Computed values

r²SCAN run on BeRu4Si2 in No. 62 finished: K_0 = 265 GPa
r²SCAN+D3 run on TaCdBa2O6 in No. 225 finished: K_0 = 130 GPa
r²SCAN run on Al2Zn10La in No. 69 finished: K_0 = 87 GPa
r²SCAN run on Be2Zr5ScB10 in No. 38 finished: K_0 = 211 GPa
GGA-PBEsol run on ThHfGe2C12 in P3m1 finished: K_0 = 18 GPa
r²SCAN run on HoCoSb in F-43m finished: K_0 = 88 GPa
r²SCAN run on BeMgGeSiN4 in No. 7 finished: K_0 = 193 GPa
r²SCAN run on AlAg4Ba in No. 187 finished: K_0 = 64 GPa
r²SCAN run on AuScSi in No. 216 finished: K_0 = 103 GPa
r²SCAN run on Re4NbN3 in No. 187 finished: K_0 = 395 GPa
r²SCAN run on HfCoTe in No. 216 finished: K_0 = 135 GPa
r²SCAN+rVV10 run on wakefieldite (VYO4) finished: K_0 = 144 GPa [expt.: bulk modulus 130 GPa (powder, high-pressure X-ray diffraction in nitrogen)]